Simulation summary

intermetallic Eu3Cu2In9 (Immm)
functional: DFT (r2SCAN)
calculated bandgap: 0.00 eV

La2Be3B6O15 (Cc)
functional: HSE06 with spin-orbit coupling
calculated bandgap: 7.34 eV

NiTe2 (nickel telluride) (Pnma)
functional: DFT (PBEsol)
calculated bandgap: 0.00 eV
measured: NiTe2 (P-3m1): band gap 0 eV (a metal, no gap)

Sr(ClO3)2 (P21)
functional: hybrid DFT (HSE06)
calculated bandgap: 6.54 eV

intermetallic K2BaBi2 (R-3m)
functional: HSE06+D3
calculated bandgap: 0.00 eV

Zn2SbI (I-42d)
functional: HSE06+D3
calculated bandgap: 2.13 eV

TiWMoO8 (titanium tungsten molybdenum oxide) (P21)
functional: hybrid DFT (HSE06)
calculated bandgap: 2.94 eV

Rb3Zn7TlSn6Sb10 (R3c)
functional: hybrid DFT (HSE06)
calculated bandgap: 0.50 eV